DFT results

At the GGA-PBE level, monoclinic HfO2(001) (7.9 Å thick) shows an E_vac − E_CBM of 2.85 eV. In the lab, HfO2 (phase not stated) shows an electron affinity of 2.7 eV.
At the GGA-PBE level, the (100) surface of CuBiOTe (P4/nmm) (8.0 Å film) shows an E_vac − E_CBM of 3.61 eV.
At the PBE+D3 level, orthorhombic MgSiN2(100) (5.3 Å thick) shows an E_vac − E_CBM of 2.49 eV.
According to LDA, a sheet of Janus SnSSe (P3m1) (1-layer) (remark: doubtful) has an E_vac − E_CBM of 5.67 eV.
At the GGA-PBEsol level, ordered CdSe0.2Te0.8(010) (R3m) (6.9 Å thick) shows an E_vac − E_CBM of 3.94 eV.
At the PW91 level, SnS2(001) (Fd-3m) (10.6 Å thick) shows an E_vac − E_CBM of 5.15 eV. In experiments on SnS2 (2H polytype, hexagonal layered, P-3m1), the electron affinity is 4.16 eV (single crystal, (001) face, 300 K, IPES and XPS secondary electron cut-off).
According to GGA-PBE, SrPbF4(11-20) (R-3m) (4.2 Å thick) has an E_vac − E_CBM of 1.56 eV.
At the LDA level, the (11-20) surface of Ga5P2As3 (R3m) (4.0 Å film) shows an E_vac − E_CBM of 3.85 eV.